First-principles data

Task: estimate the DFT-PBEsol result for PbCdLi2 (Fm-3m, no. 225) (remark: doubtful).
Answer: density of states within about 0.4 eV of the Fermi level 0.278 states/eV per atom

As measured, GaP (F-43m) has a volume of 20.24 Å³/atom (diffraction).
Task: estimate the CHGNet 0.3.0+D3(BJ) (machine-learned potential) result for GaP.
Answer: volume 20.1 Å³/atom

Q: What does MACE-MPA-0+D3(BJ) (machine-learned potential) give for Sb4S3Te3 (Cm)?
A: The bulk modulus is 34 GPa.

Q: What does DFT-PBE give for Al3PAs2 (Cc, no. 9)?
A: The theoretical widest gap near the Fermi level is 1.458 eV and the theoretical gap between filled and empty levels is 1.458 eV.

Q: What does DFT-PBEsol give for TiGeN2O (Cc, no. 9)?
A: The static dielectric constant is 9.3.

Q: What does AM05 give for a neutral Ga-on-Cd antisite in spinel CdGa2O4 (Fd-3m) (28-atom cell, from the pure elements) (remark: doubtful: it includes the strain energy of another functional's geometry)?
A: The formation energy is -0.46 eV.

Q: What does DFT-PBEsol give for neutral Si on the Ni site (Si_Ni) (site 3 of 3) in Ni3CoSi4 (Pm, no. 6) (supercell of 32 atoms)?
A: The mean outward shift of the defect site's first shell of neighbours is 0.041 Å and the largest shift of a host atom is 0.202 Å.

Q: What does DFT-PBE give for a (10-10)-oriented slab of ZrN (≈8-Å-thick layer)?
A: The work function is 3.91 eV.

Q: What does DFT-PBE give for AgLiF2(1 1 0) surface (I-42d, no. 122) (film 9.2 angstroms in thickness)?
A: The mean distance to the nearest neighbour is 1.933 Å, the distance between the film's outermost nuclei is 8.123 Å and the shortest distance between two atoms is 1.781 Å.

Task: estimate the DFT-PBE result for a (110) film of Al2Cu (about 8 Å thick, with Sn for the outermost Al).
Answer: work function 4.18 eV

Q: What does DFT-PBE give for orthorhombic MnP(0 0 1) surface (film 8.8 angstroms in thickness)?
A: The density of states within about 0.2 eV of the Fermi level is 0.640 states/eV per atom, the spin polarisation near the Fermi level is -38.17 % and the largest spin moment on one atom is 2.337 μB.

Q: What does PBE+D3(BJ) give for an atomically thin sheet of CuCl (P42/ncm, no. 138) (4 monolayers)?
A: The cleavage energy is 0.27 J/m2.

Experimentally, Ga0.75Al0.25As (alloy, F-43m) has a band gap of 1.81 eV (film, 300 K, direct, reflectivity).
Q: What does RPBE give for AlGa3As4 (Pm, no. 6)?
A: The theoretical band gap is 0.82 eV.

Q: What does vdW-DF-cx give for Al2PAs(11-20) surface (R3m, no. 160) (film 11.8 angstroms in thickness)?
A: The electron affinity is 4.33 eV.

Q: What does DFT-PBE give for MoZrN2(11-20) surface (P-6m2, no. 187) (film 6.0 angstroms in thickness)?
A: The surface energy is 1.58 J/m2.

Task: estimate the DFT (r2SCAN) result for a Te atom occupying a Se lattice site (Te_Se) in rock-salt YSe (Fm-3m, no. 225) (1/16 substitution).
Answer: lattice constant a 5.788 Å, mean distance from the doped site to its 6 nearest neighbours 3.029 Å and change in volume per atom 1.498 %